BrCs2I (space group Fm-3m, No. 225), -1.6% isotropic strain within the (001) plane / SevenNet-0 (machine-learned potential) / lowest optical phonon at the zone centre (negative if imaginary): 36.52 cm⁻¹
K2Se (space group Fm-3m, No. 225), in the K2S lattice / DFT-PBE / theoretical smallest direct gap: 2.554 eV
BiCu4In (space group P-6m2, No. 187) / DFT-PBEsol / density: 9.856 g/cm³ / mean distance to the nearest neighbour: 2.560 Å / lattice constant a: 4.503 Å / lattice constant c: 5.545 Å / mean distance from the Cu site to its first shell of neighbours: 2.793 Å
β-Sb2Te3 / PET-OMat-S+D3(BJ) (machine-learned potential) / energy of formation: -0.1 eV per atom [expt.: Sb2Te3 (R-3m): formation enthalpy -59.05 kJ/mol (powder, 298 K, EMF with glycerol electrolyte)]
cubic KCdF3 (space group Pm-3m) / DFT (r2SCAN) / bulk modulus: 66 GPa
ScYAl2O6 (space group P4/mmm) / r²SCAN+rVV10 / hole mass (harmonic mean over directions): 0.714 m_e
Br3ClCs4 (space group Cmmm, No. 65) / RPBE+D3 / theoretical smallest direct gap: 4.672 eV
HfN7Nb4Ta2 (space group Cm, No. 8) / PET-MAD-S 1.6 (machine-learned potential) / shear modulus (Hill average): 125.3 GPa / Young's modulus (Hill average): 323.6 GPa / Poisson's ratio (Hill average): 0.291 / longitudinal speed of sound in a polycrystal: 6.237 km/s / transverse speed of sound in a polycrystal: 3.385 km/s / elastic Debye temperature: 506.3 K
O5WZr (space group Pm, No. 6), +2% isotropic strain within the (001) plane / DFT (r2SCAN) (remark: doubtful) / mean electron mass: 0.80 electron masses
Al8Cu3Pt (space group C222, No. 21) / PET-OMat-S (machine-learned potential) / bulk modulus: 102 GPa
Fe3RuW2 (space group Ama2, No. 40), +0.5% isotropic strain within the (010) plane / DFT-PBEsol / lattice constant a: 7.767 Å / lattice constant b: 8.124 Å / lattice constant c: 4.781 Å / density: 14.01 g/cm³ / mean distance to the nearest neighbour: 2.454 Å / shortest distance from W to its first shell of neighbours: 2.725 Å
HfSi4TiV2 (space group Pmmm, No. 47) / PET-MAD-S 1.6 (machine-learned potential) / shear modulus (Hill average): 41.55 GPa / Young's modulus (Hill average): 113.2 GPa
Mo2N4TaW (space group P3m1, No. 156) / vdW-DF-C09 / density of states within about 0.4 eV of the Fermi level: 0.408 states/eV per atom
Hf2S6Sn, atomically thin sheet / hybrid DFT (HSE06) / ionization potential: 7.1 eV
OsPTi (space group P-62m, No. 189) / DFT-PBEsol / volume: 14 Å³ per atom
CsS6W2 (space group Fd-3m, No. 227) / PW91 / theoretical band gap: 0.0 eV